Computed values

MoS4Sn (P-6m2), -0.75% biaxial strain in the (0001) plane
functional: LDA
V/N: 18.5 Å^3/atom

Ca2CuO4Sb (P4/mmm)
functional: MACE-MPA-0 (machine-learned potential)
V/N: 14.2 Å^3/atom

cubic O3Re (Pm-3m), +1% biaxial strain in the (110) plane
functional: PBEsol
V/N: 13.5 Å^3/atom
lab value: unstrained O3Re (Pm-3m): volume = 13.02 Å³/atom (diffraction)

ordered Si0.5Ge0.25Sn0.25 (P3m1), +1.5% biaxial strain in the (0001) plane
functional: GFN1-xTB (tight binding)
V/N: 25.6 Å^3/atom

ordered WS1.25Se0.75 (Pm), +1% biaxial strain in the (001) plane
functional: GFN1-xTB (tight binding)
remark: doubtful: it relaxed to a cell whose proportions differ from the given one's by over 8%
V/N: 18.0 Å^3/atom

Al2As3Ga (Imm2)
functional: LDA
V/N: 22.4 Å^3/atom

Sr2PbO4 (Pbam)
functional: RPBE
V/N: 17.0 Å^3/atom
lab value: volume = 15.47 Å³/atom (diffraction)

ordered KCl0.5Br0.5 (P4/mmm)
functional: PBE
V/N: 30.6 Å^3/atom

GeRhV (P21/m)
functional: PBE
V/N: 14.7 Å^3/atom

NbO4Sc (Pmn21)
functional: MACE-MPA-0 (machine-learned potential)
V/N: 12.1 Å^3/atom

C2MoWZr (R3m)
functional: PET-OMat-S (machine-learned potential)
V/N: 12.9 Å^3/atom

BiP (F-43m)
functional: MACE-MPA-0 (machine-learned potential)
V/N: 34.0 Å^3/atom

ordered AlP0.75As0.25 (I-42m)
functional: GFN1-xTB (tight binding)
V/N: 21.4 Å^3/atom

As3Ba2Br3Hf2 (P-6m2)
functional: PET-OMat-S (machine-learned potential)
V/N: 29.2 Å^3/atom

Ba2N4ScV (P4mm), -2.4% biaxial strain in the (100) plane
functional: PET-OMAD-S (machine-learned potential)
V/N: 15.5 Å^3/atom

ordered Ge0.5Si0.5O2 (Cmmm), +2% biaxial strain in the (001) plane
functional: rigid-ion Morse (force field)
V/N: 9.1 Å^3/atom

CaMn2As2 (P-3m1), +2% biaxial strain in the (0001) plane
functional: PBE
V/N: 21.5 Å^3/atom

tetradymite-type Sb2SeTe2 (R-3m)
functional: rev-vdW-DF2
V/N: 30.8 Å^3/atom
lab value: volume = 30.32 Å³/atom (302 K, diffraction)

Cd2SSe (R3m), -1% biaxial strain in the (0001) plane
functional: PBEsol
V/N: 26.2 Å^3/atom

CuFe5Se6 (R-3)
functional: MACE-MPA-0 (machine-learned potential)
V/N: 16.2 Å^3/atom

cubic perovskite AlLaO3
functional: PBE
V/N: 11.1 Å^3/atom
lab value: volume = 11.08 Å³/atom (diffraction)

SrSi6N8 (Imm2)
functional: PBEsol
V/N: 11.8 Å^3/atom
lab value: volume = 11.64 Å³/atom (diffraction)

BaEu2Li4Pb8 (C2/m)
functional: PBE+U
V/N: 29.6 Å^3/atom

4H-Ge
functional: GFN1-xTB (tight binding)
V/N: 24.4 Å^3/atom
lab value: Ge (Fd-3m): volume = 22.63 Å³/atom (298 K, diffraction)